{"formula": "cubic SrTiO3", "sg": "Pm-3m", "xc": "mBEEF", "average volume per atom [Å³/atom]": 12.0, "experimental value": "volume = 11.91 Å³/atom (diffraction)"}
{"formula": "Sc3Se", "sg": "Pnma", "case": "La substituting for Sc (14-fold site), 1 in 24", "xc": "rMS-RPBEl", "average DOS within approximately ±0.4 eV of the Fermi level [states/eV per atom]": 0.974}
{"formula": "CdBaOS", "case": "thin film exposing the (112̄0) face, about 8 Å thick (on the ordered crystal's own axes), with Pb for the outermost Ba", "xc": "GGA-PBEsol", "IP [eV]": 5.57}
{"formula": "MnTi₂Te₆", "sg": "P3̄m1, trigonal", "case": "Va_Te⁰ defect (site 1 of 3), 36-atom cell", "xc": "rVV10", "average DOS within approximately ±0.4 eV of the Fermi level [states/eV per atom]": 0.593, "DOS spin polarization near EF [%]": -1.53, "net spin magnetisation per cell [μ_B]": 13.75, "maximum atom-resolved spin moment [μ_B]": 3.559}
{"formula": "TiNa₂TeO₆", "sg": "R3̄, rhombohedral", "case": "(112̄0) surface, 10.8 Å film", "xc": "GGA-PBEsol", "EA [eV]": 4.78}
{"formula": "KAs₂", "sg": "C2/m, monoclinic", "xc": "GGA-PBEsol", "average volume per atom [Å³/atom]": 28.5}
{"formula": "gamma′-tetracobalt nitride", "case": "Mg_Co defect (12-fold site), 3.12% Mg", "xc": "DFT-LDA", "average DOS within approximately ±0.4 eV of the Fermi level [states/eV per atom]": 1.211, "DOS spin polarization near EF [%]": -58.15, "net spin magnetisation per cell [μ_B]": 44.42, "maximum atom-resolved spin moment [μ_B]": 1.897}
{"formula": "MgZn7S7Te", "sg": "P1", "case": "Sb substituting for Zn (site 3 of 7), 1 in 14", "xc": "DFT-LDA", "remark": "doubtful: it includes the strain energy of another functional's geometry", "substitutional energy [eV]": 2.73}
{"formula": "IrRh3", "sg": "Pm-3m", "case": "(111) surface, 10.9 Å film", "xc": "mBEEF", "calculated Eg [eV]": 0.00}
{"formula": "YMnGe", "sg": "Pnma", "case": "Mo substituting for Mn, 1 in 8", "xc": "HSE", "remark": "doubtful: it includes the strain energy of another functional's geometry", "substitutional energy [eV]": 0.52}
{"formula": "Ba₃GeO₅", "sg": "P4̄3m, cubic", "case": "Cs_Ba defect, 1 in 12", "xc": "r2SCANh", "calculated largest gap near EF [eV]": 2.608, "calculated ε(lowest unoccupied) − ε(highest occupied) [eV]": 0.882, "net spin magnetisation per cell [μ_B]": 1, "maximum atom-resolved spin moment [μ_B]": 0.489}
{"formula": "Pd₂YSi", "sg": "P6₃/mmc, hexagonal", "xc": "GGA-PBEsol", "remark": "without LO-TO splitting", "highest optical phonon frequency at Γ [cm^-1]": 288}
{"formula": "Zn₃Pt", "sg": "Pmmn, orthorhombic", "case": "Pd_Pt defect, 1 in 8", "xc": "GGA-PBEsol", "average DOS within approximately ±0.4 eV of the Fermi level [states/eV per atom]": 0.273}
{"formula": "SiN2", "sg": "Pa-3", "xc": "DFT-LDA", "calculated largest gap near EF [eV]": 5.157, "calculated ε(lowest unoccupied) − ε(highest occupied) [eV]": 5.157}
{"formula": "Al₂InB₂As₅", "sg": "R3m, rhombohedral", "case": "(112̄0) surface, 3.8 Å film", "xc": "BEEF-vdW", "IP [eV]": 5.63}
{"formula": "MgZn2-type Re₂Lu", "xc": "PET-OMat-S (machine-learned potential)", "average volume per atom [Å³/atom]": 18.2}
{"formula": "CoAu5", "case": "(101) film, about 11 Å thick ({331} on the underlying cubic axes), with Ni for the outermost Au", "xc": "GGA-PBEsol", "mean nearest-neighbour distance [Å]": 2.543, "out-of-plane distance between the outermost atoms [Å]": 9.414, "nearest-neighbour distance from a substitution site to the rest of the slab [Å]": 2.369}
{"formula": "rubidium pentafluoroantimonate (Rb₂SbF₅)", "sg": "Cmcm, orthorhombic", "case": "(001) surface, 13.6 Å film", "xc": "HISS+SOC", "calculated minimum direct band gap [eV]": 6.240}
{"formula": "Tl₄SiS₄", "sg": "Cc, monoclinic", "case": "Cd_Tl defect (site 1 of 4), 1 in 16", "xc": "HSE", "calculated largest gap near EF [eV]": 1.151, "calculated ε(lowest unoccupied) − ε(highest occupied) [eV]": 0.721, "net spin magnetisation per cell [μ_B]": 1, "maximum atom-resolved spin moment [μ_B]": 0.158, "experimental value": "undoped Tl4SiS4 (phase not stated): band gap = 2.2 eV"}
{"formula": "CdI2-type calcium iodide", "sg": "P3̄m1, trigonal", "case": "atomically thin sheet, 4 layers", "xc": "MGGAC", "EA [eV]": 2.59}
{"formula": "LaPdBi2", "sg": "C2/m", "case": "neutral La interstitial, 32-atom cell, from the pure elements", "xc": "HSE", "remark": "doubtful: it includes the strain energy of another functional's geometry", "formation energy E_f [eV]": 0.66}
{"formula": "GaAu₂CaGe", "sg": "P4/nmm, tetragonal", "case": "Va_Ge⁰ defect, 30-atom cell, from the pure elements", "xc": "DFT-LDA", "remark": "doubtful: it includes the strain energy of another functional's geometry", "formation energy E_f [eV]": 1.65}
{"formula": "CoZnSnO4", "sg": "Imma", "xc": "HSE", "calculated largest gap near EF [eV]": 2.170, "calculated ε(lowest unoccupied) − ε(highest occupied) [eV]": 2.170, "maximum atom-resolved spin moment [μ_B]": 2.686}
{"formula": "Al₂NiSr", "sg": "R3m, rhombohedral", "case": "Ag_Ni defect, 25% Ag", "xc": "PBEsol+DMFT", "largest local d moment surviving at long times in the paramagnet [μ_B]": 0.047, "maximum instantaneous local moment of a d shell [μ_B]": 0.929}